| Formula | Space group | Case | experiment | Theory | Formation energy from the elements [eV/atom] |
|---|---|---|---|---|---|
| Sc2Mn3Co | Cmcm | - | - | DFT-r2SCAN | -0.16 |
| Ca7IrO32Sn16 | P1 | - | - | DFT-r2SCAN | -1.95 |
| L1₁-ordered CuPt | - | - | - | DFT-r2SCAN | -0.19 |
| Na2Se3Sn2 | I213 | - | - | DFT-r2SCAN | -0.80 |
| AgIn3As2S2 | P-4m2 | - | - | r²SCAN+rVV10 | -0.43 |
| BaLa2S5Zn | I4/mcm | - | - | r²SCAN+rVV10 | -2.21 |
| N2OZr2 | C2/m | - | - | DFT-r2SCAN | -2.35 |
| Ba4LaNO4 | I4 | - | - | DFT-r2SCAN | -2.48 |
| As8Fe3Ni | P2/m | - | - | DFT-r2SCAN | -0.17 |
| Ba5OS4 | R-3m | - | - | DFT-r2SCAN | -2.44 |
| bismuth titanate (Bi4Ti3O12) | Cc | - | - | DFT-r2SCAN | -2.29 |
| thortveitite-type zinc pyrovanadate | - | - | - | DFT-r2SCAN | -2.22 |
| MgPt7 | Fm-3m | - | formation enthalpy -211.2 kJ/mol (powder, 298 K, solution calorimetry in liquid tin) | DFT-r2SCAN | -0.35 |
| AuN48W23 | P1 | - | - | DFT-r2SCAN | -0.16 |
| ScAgIn2 | P4/mmm | - | - | DFT-r2SCAN | -0.36 |
| Sr8Ta15NbO48 | P1 | - | - | r²SCANh | -3.30 |
| Sn2Y | Cmcm | - | formation enthalpy -194.5 kJ/mol, or -0.6721 eV/atom (direct isoperibol calorimetry) | DFT-r2SCAN | -0.64 |
| CaP2Zr | R-3m | - | - | DFT-HSE06 | -1.42 |
| rutile TiO2 | P42/mnm | - | formation enthalpy -944 kJ/mol, or -3.261 eV/atom (rutile, 298 K) | DFT-r2SCAN | -3.31 |
| CdGa2GeN4 | I-42m | - | - | DFT-r2SCAN | -0.33 |
| Cl6Li2Te | P321 | - | - | r²SCAN+rVV10 | -1.37 |
| La3NiPt | P21/m | - | - | DFT-r2SCAN | -0.62 |
| ZrGeSi | Cmcm | no spin | - | DFT-r2SCAN | -0.63 |
| O2PbSr | P21/m | - | - | r²SCAN+rVV10 | -2.13 |
| sulvanite copper niobium sulfide | - | - | - | r²SCAN+rVV10 | -0.70 |
| CoSb3 | Im-3 | no spin | CoSb3 (skutterudite, Im-3): formation enthalpy -67 kJ/mol | r²SCAN+rVV10 | -0.15 |
| γ-H3NiZr | - | - | - | DFT-r2SCAN | -0.48 |
| AsCu3S4 | P-43m | - | AsCu3S4 (enargite, Pmn21): formation enthalpy -179 kJ/mol (298.15 K) | DFT-r2SCAN | -0.01 |
| TaS5 | P21/m | - | - | r²SCAN+D4 | -0.54 |
| GeRh48W23 | Pm | - | - | DFT-r2SCAN | -0.26 |
| NbV7C8 | Fm-3m | no spin | - | DFT-r2SCAN | -0.52 |
| Ge4Zr5 | Pnma | - | - | DFT-r2SCAN | -0.92 |